AlSeO<sub>4</sub>F [P-1, no. 2], neutral fluorine vacancy, supercell size: 28 atoms, reference: pure elements / LDA (remark: doubtful: it includes the strain energy of another functional's geometry) / defect formation enthalpy ΔH<sub>f</sub> 5.64 eV
Ni2Ga2Al [P-3m1], (11-20) surface, 4.0 Å film / r²SCAN / average distance from each atom to its closest neighbor 2.400 angstrom / separation of the film's two opposite outermost atomic planes 2.119 angstrom / shortest interatomic contact 2.396 angstrom
thallium indium bromide (Tl<sub>4</sub>InBr<sub>5</sub>) [I4/m, no. 87] / r²SCAN / E<sub>f</sub> -1.01 eV atom⁻¹
TiTaNi<sub>2</sub>AlSi<sub>3</sub> [Pmm2, no. 25] / MACE-MPA-0 (machine-learned potential) / E<sub>f</sub> -0.41 eV atom⁻¹
Mg3WN3 [Cmcm], (001) surface, 6.6 Å film / vdW-DF3-opt2 (remark: doubtful: it includes the strain energy of another functional's geometry) / surface energy σ 1.19 J/m^2
Sc-Co-In compound Sc<sub>3</sub>CoIn [P6<sub>3</sub>/mmc, no. 194] / GGA-PBEsol (remark: without LO-TO splitting) / highest Γ-point phonon frequency 314 cm-1
yttrium palladium silicide (YPd<sub>7</sub>Si<sub>2</sub>) [I4/mmm, no. 139] / HSE12 / calculated bandgap 0.00 eV
ReS9TeW4 [#8] / r²SCAN (remark: doubtful: it includes the strain energy of another functional's geometry) / E<sub>f</sub> -0.71 eV atom⁻¹
NiAs-type barium oxide(11-20) surface [P6<sub>3</sub>/mmc, no. 194], t<sub>film</sub> = 15.0 Å / HSE / electron affinity 0.70 eV [lab value: BaO (Fm-3m): electron affinity = 1 eV (single crystal, approximate value, optical)]
ordered PbS<sub>0.5</sub>Se<sub>0.5</sub> [Cm, no. 8], neutral lead vacancy (site 2 of 6), 36-site supercell / HSE / calculated maximum gap around the Fermi energy 0.981 eV [lab value: undoped PbS0.5Se0.5 (alloy, Fm-3m): band gap = 0.33 eV (300 K)]
InGa<sub>4</sub>As<sub>2</sub>Sb<sub>3</sub> [R3m, no. 160] / GGA-PBEsol / electronic density of states near the Fermi level (within about 0.2 eV) 0.030 states/eV per atom / G<sub>H</sub> 30.96 GPa / Young's modulus E in the Hill approximation 78.22 GPa / C11 100.7 GPa / C12 34.99 GPa / C13 28.26 GPa
Sr-Ag-Al compound SrAg<sub>3</sub>Al<sub>2</sub> [Cmcm, no. 63], neutral silver vacancy (8-fold site), supercell size: 24 atoms, reference: pure elements / GGA-PBEsol / defect formation enthalpy ΔH<sub>f</sub> 1.06 eV
francium selenide (Fr<sub>2</sub>Se) [Fm-3m, no. 225] / HSEsol / calculated direct band gap 2.588 eV
lanthanum platinum silicide (LaPtSi<sub>2</sub>) [Cmcm, no. 63] / BLYP / electronic density of states near the Fermi level (within about 0.4 eV) 0.371 states/eV per atom
iron(II) fluoride (FeF<sub>2</sub>) [C2/m, no. 12], (100) surface plane, t<sub>film</sub> = 7.7 Å / LDA (remark: not the ground state; doubtful: it includes the strain energy of another functional's geometry) / surface energy σ 0.58 J/m^2
Mo-Ni compound MoNi<sub>5</sub> [P-62m, no. 189] / r²SCAN / electronic density of states near the Fermi level (within about 0.2 eV) 1.109 states/eV per atom
Ru-Rh compound RuRh<sub>2</sub> [P-3m1, no. 164], (11-20) surface plane, t<sub>film</sub> = 5.3 Å / r²SCAN (remark: doubtful) / electronic density of states near the Fermi level (within about 0.2 eV) 1.653 states/eV per atom
W5Ag [Cmmm], (100) surface, 9.1 Å film / r²SCAN / electronic density of states near the Fermi level (within about 0.2 eV) 0.930 states/eV per atom
PTO (PbTiO<sub>3</sub>) [P2<sub>1</sub>/m, no. 11] / rVV10 / average volume per atom 14.3 Å³/atom [lab value: PbTiO3 (P4mm): volume = 12.62 Å³/atom (298 K, diffraction)]
Ti4NbAl11 [P4mm], Ta substituting for Nb, 1 in 4 / r²SCAN / electronic density of states near the Fermi level (within about 0.4 eV) 0.398 states/eV per atom
InSb [P42/mnm], (001) surface, 11.6 Å film / HSE / electron affinity 4.08 eV [lab value: InSb (zincblende, F-43m): electron affinity = 4.69 eV (300 K)]
ScGa<sub>11</sub>Ge<sub>6</sub>O<sub>30</sub> [P1, no. 1] / GGA-PBEsol (remark: doubtful: the cell isn't fully relaxed) / CBM effective mass 0.28 mₑ
strontium bismuth zirconium oxide (SrBi<sub>2</sub>ZrO<sub>6</sub>) [R3, no. 146], neutral bismuth-on-strontium antisite defect, 40-site supercell / GGA-PBEsol / total spin moment m<sub>s</sub> of the cell 1 μ_B / largest single-site spin moment (m<sub>max</sub>) 0.159 μ_B
C15 NbCr2 [Fd-3m], V substituting for Cr, 1 in 16 / LDA (remark: doubtful: it includes the strain energy of another functional's geometry) / substitution energy E<sub>sub</sub> -0.22 eV
La-Ru-Co compound LaRuCo<sub>2</sub> [R3m, no. 160] / SevenNet-l3i5 (machine-learned potential) / min. optical phonon freq. at Γ (imag. as negative) 45.33 cm-1
ordered Ga<sub>0.5</sub>Al<sub>0.5</sub>Sb(100) surface [Pca2<sub>1</sub>, no. 29], t<sub>film</sub> = 15.0 Å / optB88-vdW (remark: doubtful: it includes the strain energy of another functional's geometry) / surface energy σ 0.60 J/m^2
mercury indium selenide (Hg<sub>2</sub>InSe) [C2/m, no. 12], (110) surface plane, t<sub>film</sub> = 3.9 Å / HSE / calculated bandgap 1.15 eV
Cd<sub>3</sub>Zn<sub>4</sub>S<sub>4</sub>Se<sub>3</sub> [R3m, no. 160], neutral selenium vacancy (site 1 of 3), 42-site supercell / GGA-PBEsol (remark: doubtful: it relaxed to a cell whose proportions differ from the given one's by over 8%) / calculated maximum gap around the Fermi energy 0.991 eV / calculated ε(lowest unoccupied) − ε(highest occupied) 0.991 eV
Y2Pt2Sn3 [P-1] / GGA-PBEsol / electronic density of states near the Fermi level (within about 0.4 eV) 0.523 states/eV per atom
In3AlP2Sb2 [Amm2], neutral Al-on-In antisite (site 2 of 2), 32-atom cell / HSE / average outward relaxation of the first-neighbor shell around the defect -0.134 angstrom / maximum displacement of a host atom from its unrelaxed position 0.140 angstrom
strontium bismuth oxide (Sr<sub>2</sub>Bi<sub>2</sub>O<sub>5</sub>) [Pnma, no. 62], substitutional silicon on the bismuth site (site 2 of 2), 1 out of 8 / r²SCAN / cell length a 14.34 angstrom / cell length b 6.143 angstrom / cell parameter along the c axis 7.627 angstrom / average of the 3 shortest interatomic distances from the doping site 1.637 angstrom / relative change in volume per atom -1.578 %
ordered Sr<sub>0.5</sub>Ca<sub>0.5</sub>I<sub>2</sub> [P2/m, no. 10], 2D sheet, 1 layer thick / r2SCAN+D3(BJ) (remark: doubtful) / CBM effective mass 0.59 mₑ